Calculated properties

Ag4TiS4 (space group I-42m, #121) by DFT-PBEsol -> cell parameter a 5.900 Å, c 10.83 Å, volumetric mass density 5.355 g/cm3, average nearest-neighbor distance 2.398 Å, minimum interatomic distance 2.314 Å
ordered Sn0.5Si0.5O2 (space group P-421m, #113) by DFT (LDA) -> cell parameter a 4.436 Å, c 5.913 Å, volumetric mass density 6.016 g/cm3, average nearest-neighbor distance 1.825 Å, minimum interatomic distance 1.787 Å
A15 Nb3Pt, Fe incorporated on the Pt sublattice, doped with 12.5% iron by DFT-PBEsol -> cell parameter a 5.115 Å, doped-site bond distance d_avg, averaged over the 12 nearest neighbours 2.814 Å, lattice volume change on a per-atom basis -0.660 %
CdZn3S3Se (space group R3m, #160), Ga incorporated on the Cd sublattice, 1 in every 4 substituted by DFT-PBEsol -> cell parameter a 7.859 Å, c 9.555 Å, doped-site bond distance d_avg, averaged over the 4 nearest neighbours 2.393 Å, lattice volume change on a per-atom basis -0.048 %
Al3PAsSb (space group P3m1, #156), Se incorporated on the P sublattice, 1 in every 4 substituted by DFT-r2SCAN -> cell parameter a 4.117 Å, c 9.975 Å, doped-site bond distance d_avg, averaged over the 4 nearest neighbours 2.602 Å, lattice volume change on a per-atom basis 1.210 %
ordered Ta0.5Nb0.5P (space group Cm, #8), Ti incorporated on the Ta sublattice (site 2 of 2), doped with 25% titanium by DFT-r2SCAN -> cell parameter a 11.88 Å, cell parameter along the b axis 3.327 Å, c 6.662 Å, doped-site bond distance d_avg, averaged over the 6 nearest neighbours 2.519 Å, lattice volume change on a per-atom basis -0.263 %
Ti3Cr3Al2C4 (space group P3m1, #156), Nb incorporated on the Ti sublattice (site 3 of 3), doped with 11.1% niobium by DFT-PBE -> cell parameter a 3.005 Å, c 17.87 Å, doped-site bond distance d_avg, averaged over the 6 nearest neighbours 2.205 Å, lattice volume change on a per-atom basis 0.600 %
NaAuSe (space group P63/mmc) by DFT-PBEsol -> cell parameter a 4.387 Å, c 8.137 Å, volumetric mass density 7.319 g/cm3, average nearest-neighbor distance 2.772 Å, minimum interatomic distance 2.533 Å
K2TaNbO6 (space group P4/mmm), Mo substituting for Ta, 1 in 4 by DFT-PBEsol -> cell parameter a 3.975 Å, c 7.958 Å, doped-site bond distance d_avg, averaged over the 6 nearest neighbours 1.947 Å, lattice volume change on a per-atom basis -0.733 %
GeSi11 (space group P3m1, #156), Mg incorporated on the Si sublattice (site 9 of 11), 1 in every 44 substituted by DFT-PBE -> cell parameter a 3.874 Å, c 19.38 Å, doped-site bond distance d_avg, averaged over the 4 nearest neighbours 2.567 Å, lattice volume change on a per-atom basis 1.062 %
Ga3AlAs4 (space group Cm) by DFT-PBE -> cell parameter a 15.11 Å, cell parameter along the b axis 4.065 Å, c 7.028 Å, volumetric mass density 4.658 g/cm3, average nearest-neighbor distance 2.489 Å, β (conventional cell) 117.7 deg
Ge4OS3 (space group Pm, #6), In incorporated on the Ge sublattice (site 2 of 4), doped with 12.5% indium by rev-vdW-DF2 -> cell parameter a 4.636 Å, cell parameter along the b axis 3.627 Å, c 9.700 Å, doped-site bond distance d_avg, averaged over the 3 nearest neighbours 2.600 Å, lattice volume change on a per-atom basis 2.928 %
ordered Al0.5Ga0.5As (space group Cm, #8) by DFT-PBEsol -> cell parameter a 14.91 Å, cell parameter along the b axis 4.012 Å, c 9.579 Å
Sn2GeSi5 (space group R3m), Ga substituting for Si (next to 4 Sn), 5% Ga by DFT-PBEsol -> cell parameter a 4.043 Å, c 40.20 Å, doped-site bond distance d_avg, averaged over the 4 nearest neighbours 2.556 Å, lattice volume change on a per-atom basis 0.081 %
rocksalt lead telluride by DFT-PBEsol -> cell parameter a 6.442 Å, volumetric mass density 8.318 g/cm3, average nearest-neighbor distance 3.221 Å, mean Te–neighbor distance (6 nearest neighbors) 3.221 Å; vs measured: a = 6.45 Å (cubic NaCl type, 300 K), density = 8.16 g/cm³ (given as specific gravity)
cubic SrTiO3 (space group Pm-3m), Zr substituting for Ti, 1 in 7 by DFT-r2SCAN -> cell parameter a 3.948 Å, doped-site bond distance d_avg, averaged over the 6 nearest neighbours 2.056 Å, lattice volume change on a per-atom basis 2.679 %
ordered Sb2Se0.5Te2.5 (space group Cm, #8) by DFT-PBEsol -> cell parameter a 19.94 Å, cell parameter along the b axis 4.229 Å, c 7.326 Å, volumetric mass density 6.521 g/cm3, average nearest-neighbor distance 2.961 Å, β (conventional cell) 97.07 deg
In2Al2N3P (space group Pmm2, #25) by DFT-PBEsol -> cell parameter a 3.416 Å, cell parameter along the b axis 3.531 Å, c 9.850 Å
ordered Ta0.5Nb0.5N (space group Cmc21, #36) by DFT-r2SCAN -> cell parameter a 5.762 Å, cell parameter along the b axis 5.889 Å, c 5.100 Å, volumetric mass density 11.59 g/cm3, average nearest-neighbor distance 2.222 Å, minimum interatomic distance 2.222 Å
ordered Al0.5In0.5N (space group R3m, #160), C incorporated on the N sublattice (next to 3 Al and 1 In), doped with 25% carbon by DFT-PBEsol -> cell parameter a 3.315 Å, c 16.73 Å, doped-site bond distance d_avg, averaged over the 4 nearest neighbours 2.080 Å, lattice volume change on a per-atom basis 3.260 %
MAX-phase Ti2CGe, Mo incorporated on the Ti sublattice, 1 in every 16 substituted by DFT-PBE -> cell parameter a 3.083 Å, c 13.00 Å, doped-site bond distance d_avg, averaged over the 3 nearest neighbours 2.132 Å, lattice volume change on a per-atom basis -0.444 %
TiMoSi4 (space group F222, #22) by DFT (LDA) -> cell parameter a 4.628 Å, cell parameter along the b axis 8.144 Å, c 8.466 Å, volumetric mass density 5.332 g/cm3, average nearest-neighbor distance 2.488 Å, minimum interatomic distance 2.469 Å
HfTiSbP (space group P63mc) by DFT-PBE -> cell parameter a 3.726 Å, c 12.93 Å
ordered W0.5Mo0.5Te2 (space group Pmmn, #59) by rVV10 -> cell parameter a 3.599 Å, cell parameter along the b axis 14.23 Å, c 6.235 Å, volumetric mass density 8.217 g/cm3, average nearest-neighbor distance 2.766 Å, average interlayer spacing 7.117 Å
MgI2, sheet by DFT-PBE -> cell parameter a 4.201 Å, z_max − z_min of the atomic positions 3.346 Å
LiC (space group Immm), Al substituting for C, under -1.5% of biaxial strain in the (100) plane, 1 in 16 by DFT-PBE -> cell parameter a 3.777 Å, cell parameter along the b axis 4.757 Å, c 5.286 Å, mean separation between the doped site and its nearest neighbour (NN) 1.836 Å, lattice volume change on a per-atom basis 3.315 %
Ti5C2N3 (space group I4/mmm, #139) by DFT-PBEsol -> cell parameter a 2.998 Å, c 21.20 Å
BN (boron nitride) (space group P-6m2, #187), C incorporated on the N sublattice (site 1 of 2), 1 in every 24 substituted by r2SCAN+rVV10 -> cell parameter a 2.509 Å, c 6.499 Å, doped-site bond distance d_avg, averaged over the 3 nearest neighbours 1.509 Å, lattice volume change on a per-atom basis 0.548 %
W2MoSi6 (space group Fmmm, #69) by DFT-PBEsol -> cell parameter a 4.527 Å, cell parameter along the b axis 7.820 Å, c 13.58 Å
Ag5Pb2O6 (space group P-31m, #162) by DFT-r2SCAN -> cell parameter a 5.956 Å, c 6.469 Å; vs measured: a = 5.932, c = 6.41 Å (hexagonal layered, Kagome silver layers, powder, diffraction)
ordered Ga0.25Al0.75Sb (space group R3m, #160), In incorporated on the Ga sublattice, 1 in every 4 substituted by DFT-PBE -> cell parameter a 4.424 Å, c 43.26 Å, doped-site bond distance d_avg, averaged over the 4 nearest neighbours 2.815 Å, lattice volume change on a per-atom basis 1.198 %
Ge2Ti2Te5 (space group P-3m1), Al substituting for Ge, 12.5% Al by rev-vdW-DF2 -> cell parameter a 3.830 Å, c 18.31 Å, doped-site bond distance d_avg, averaged over the 6 nearest neighbours 3.023 Å, lattice volume change on a per-atom basis -0.157 %